DFT results

4H-SiC, initially P63mc, polymorph 2 | PBEsol | average volume per atom 10 A^3/atom; vs experiment: SiC (R3m): volume 10.33 Å³/atom (diffraction)
HfSiO<sub>4</sub> (space group P-4m2), at 20 GPa | LDA (VWN) | computed direct gap E<sub>g</sub>,dir 2.537 eV